TaGe2 (space group P4/nmm) by rSCAN => average volume per atom 17 A^3/atom [experiment: TaGe2 (P6222): volume = 15.79 Å³/atom (diffraction)]